Nb2Se5 in Cmmm / PBE / density: 4.602 g/cm³ / mean distance to the nearest neighbour: 2.516 Å / lattice constant a: 4.993 Å / lattice constant b: 16.76 Å / lattice constant c: 5.008 Å / mean distance from the Se site to its first shell of neighbours: 2.565 Å
CaSrTa2O6 in P4/mmm / r2SCAN / density: 7.529 g/cm³ / mean distance to the nearest neighbour: 2.166 Å / lattice constant a: 4.012 Å / lattice constant c: 8.023 Å / mean distance from the Ca site to its 12 nearest neighbours: 2.823 Å
Mg3Cu3Bi4 in P-43m / PBE / density: 6.643 g/cm³ / mean distance to the nearest neighbour: 2.788 Å / lattice constant a: 6.502 Å / mean distance from the Bi site to its 6 nearest neighbours: 2.846 Å
SrO2 in I4_1/amd / PBEsol / density: 3.463 g/cm³ / mean distance to the nearest neighbour: 2.109 Å / lattice constant a: 3.796 Å / lattice constant c: 15.92 Å / shortest distance from Sr to another atom: 2.316 Å; vs measured: SrO2 (tetragonal, I4/mmm): density 4.78 g/cm³ (298 K)
ordered PdSi0.25Ge0.75 in Pm / r2SCAN / density: 8.816 g/cm³ / mean distance to the nearest neighbour: 2.477 Å / lattice constant a: 5.711 Å / lattice constant b: 3.550 Å / lattice constant c: 6.240 Å / β of the conventional cell: 90.06 °
ordered GaTe0.5Se0.5 in Pbcm / PBE / density: 5.431 g/cm³ / mean distance to the nearest neighbour: 2.718 Å / lattice constant a: 7.994 Å / lattice constant b: 8.101 Å / lattice constant c: 6.534 Å
PbSn5C6 in P3m1 / PBEsol / density: 7.446 g/cm³ / mean distance to the nearest neighbour: 2.182 Å / lattice constant a: 3.578 Å / lattice constant c: 17.56 Å / mean distance from the Sn site to its 4 nearest neighbours: 2.183 Å
Hf3WC4 in Pm-3m / PBEsol / density: 13.72 g/cm³ / mean distance to the nearest neighbour: 2.264 Å / lattice constant a: 4.528 Å / mean distance from the Hf site to its 6 nearest neighbours: 2.264 Å
HfS2 in P2_1/c / LDA / density: 7.086 g/cm³ / mean distance to the nearest neighbour: 2.492 Å / lattice constant a: 5.924 Å / lattice constant b: 6.262 Å / lattice constant c: 6.201 Å / β of the conventional cell: 98.71 °; vs measured: HfS2 (P-3m1): density 6.03 g/cm³
GaAlSe3 in C2/m / r2SCAN / density: 4.954 g/cm³ / mean distance to the nearest neighbour: 2.433 Å / lattice constant a: 16.30 Å / lattice constant b: 3.814 Å / lattice constant c: 7.377 Å / β of the conventional cell: 102.7 °
HgGaS2Cl in P2/m / PBE / density: 4.913 g/cm³ / mean distance to the nearest neighbour: 2.526 Å / lattice constant b: 3.549 Å / mean distance from the Hg site to its 6 nearest neighbours: 2.841 Å
BaCaZr2O6 in P4/mmm / PBEsol / density: 5.316 g/cm³ / mean distance to the nearest neighbour: 2.229 Å / lattice constant a: 4.146 Å / lattice constant c: 8.286 Å / mean distance from the Zr site to its 6 nearest neighbours: 2.073 Å
Ta2Nb2WP5 in R-3m / PBEsol / density: 9.400 g/cm³ / mean distance to the nearest neighbour: 2.465 Å / lattice constant a: 3.551 Å / lattice constant c: 43.01 Å / mean distance from the P site to its 6 nearest neighbours: 2.503 Å
Zn3GeO4 in R3m / rVV10 / density: 5.356 g/cm³ / mean distance to the nearest neighbour: 2.013 Å / lattice constant a: 3.399 Å / lattice constant c: 30.94 Å / mean distance from the Zn site to its 4 nearest neighbours: 2.081 Å
MgCrO2 in R-3m / PBEsol (remark: not the ground state) / density: 4.979 g/cm³ / mean distance to the nearest neighbour: 2.077 Å / lattice constant a: 2.927 Å / lattice constant c: 14.61 Å / mean distance from the Cr site to its 6 nearest neighbours: 2.095 Å
WSi2 in Fm-3m / PBE / density: 7.781 g/cm³ / mean distance to the nearest neighbour: 2.553 Å / lattice constant a: 5.895 Å / shortest distance from W to another atom: 2.553 Å; vs measured: WSi2 (I4/mmm): density 9.8 g/cm³
GdZnPb in P6_3/mmc / PBE / density: 9.610 g/cm³ / mean distance to the nearest neighbour: 2.995 Å / lattice constant a: 4.884 Å / lattice constant c: 7.190 Å / mean distance from the Zn site to its 3 nearest neighbours: 2.820 Å
CePdGa6 in P4/mmm / PBE / density: 7.197 g/cm³ / mean distance to the nearest neighbour: 2.633 Å / lattice constant a: 4.387 Å / lattice constant c: 7.969 Å / mean distance from the Ce site to its 16 nearest neighbours: 3.367 Å; vs measured: a = 4.35, c = 7.922 Å (single crystal, single-crystal X-ray diffraction)
AuAsSn2O6 in Pmm2 / PBE / density: 7.352 g/cm³ / mean distance to the nearest neighbour: 2.052 Å / lattice constant a: 3.982 Å / lattice constant b: 8.440 Å / lattice constant c: 4.068 Å / mean distance from the As site to its 4 nearest neighbours: 1.993 Å
wurtzite SiGe in P63mc / r2SCAN / density: 3.929 g/cm³ / mean distance to the nearest neighbour: 2.396 Å / lattice constant a: 3.903 Å / lattice constant c: 6.453 Å / mean distance from the Si site to its 4 nearest neighbours: 2.400 Å
MgZn4CdSe6 in C2 / PBEsol / density: 5.041 g/cm³ / mean distance to the nearest neighbour: 2.467 Å / lattice constant a: 12.89 Å / lattice constant b: 5.787 Å / lattice constant c: 8.117 Å / β of the conventional cell: 108.4 °
LiTaO3 in R-3c / PBE / density: 7.186 g/cm³ / mean distance to the nearest neighbour: 1.990 Å / lattice constant a: 5.228 Å / lattice constant c: 13.82 Å / mean distance from the Ta site to its 6 nearest neighbours: 1.999 Å; vs measured: a = 5.22, c = 13.763 Å (trigonal); LiTaO3 (R3c): density 7450 kg/m³, or 7.45 g/cm³ (single crystal, trigonal 3m)
Ge2BiAsTe5 in P3m1 / rev-vdW-DF2 / density: 6.721 g/cm³ / mean distance to the nearest neighbour: 2.974 Å / lattice constant a: 4.239 Å / lattice constant c: 16.95 Å / mean distance from the Bi site to its 6 nearest neighbours: 3.156 Å
Sn2GeGa5 in P3m1 / r2SCAN / density: 5.695 g/cm³ / mean distance to the nearest neighbour: 2.614 Å / lattice constant a: 4.118 Å / lattice constant c: 13.08 Å